DFT results

MgLa2TiO6 (C2/m) by r2SCAN0 => calculated smallest direct gap 6.152 eV
CdZnSnSe4 (I-4), +2% biaxial strain in the (001) plane by HSE06 => calculated smallest direct gap 1.757 eV
Mg2Hg4Se5S (Cm, No. 8), +0.75% biaxial strain in the (100) plane by ωB97X => calculated smallest direct gap 5.296 eV
BaZnO2 (R-3m, No. 166) by r2SCAN => calculated smallest direct gap 3.481 eV
RbCdSbBr3Cl3 (P1, No. 1), +0.8% uniaxial strain along [100] by HSE06 => calculated smallest direct gap 3.968 eV
zinc-blende GaSb (F-43m, No. 216), +2.4% shear strain between [001] and [110] by HISS => calculated smallest direct gap 1.039 eV [expt.: unstrained GaSb (zincblende, F-43m): band gap = 0.81 eV (4 K)]
Ba4SbTe2Br (I4/mmm) by DD-r2SCANH => calculated smallest direct gap 1.708 eV
wurtzite MgSe (P63mc), +1.2% biaxial strain in the (10-10) plane by HSE06 => calculated smallest direct gap 3.601 eV [expt.: unstrained MgSe (zincblende, F-43m): band gap = 4.0 eV]